| Formula | Symmetry | System | experiment | Method | Remark | Result |
|---|---|---|---|---|---|---|
| cubic Ba1 In1 Sr1 | F-43m | - | - | HSE | - | lowest optical phonon at the zone centre (negative if imaginary) 87.23 cm⁻¹ |
| Hf4RhZn | P4/mmm | +2% biaxial strain in the (001) plane | - | GGA-PBEsol | - | density of states within about 0.2 eV of the Fermi level 0.620 states/eV per atom; energy relative to the unstrained cell 8.178 meV/atom; mean in-plane stress, positive in tension 3.626 GPa |
| tetragonal Hg3 La2 Sr1 | P4/mmm | - | - | PET-MAD-S 1.6 (machine-learned potential) | - | volume 30.3 Å³/atom |
| cubic Nb1 S1 | Pm-3m | - | - | r²SCAN | - | lowest optical phonon at the zone centre (negative if imaginary) -86.02 cm⁻¹ |
| orthorhombic ordered Mg0.25Zn0.75O | Cmmm | [100] axis strained uniaxially by -1.2% | Mg0.25Zn0.75O (alloy, P63mc): band gap 3.83 eV (film, optical absorption) | DFT-LDA | - | theoretical smallest direct gap 1.508 eV |
| orthorhombic Ca2 Cs1 O5 Ta1 | Immm | - | - | r2SCAN+D3(BJ)-ATM | - | static permittivity 23.8 |
| KGaF4 | P4/mmm | - | KGaF4 (Pnma): volume 14.56 Å³/atom (diffraction) | r²SCAN | doubtful: two programs disagree under PBEsol | volume 15.1 Å³/atom |
| Ti | P6/mmm | - | - | HSE | - | density of states within about 0.2 eV of the Fermi level 0.469 states/eV per atom; mean Fermi velocity 2.275 10⁵ m/s |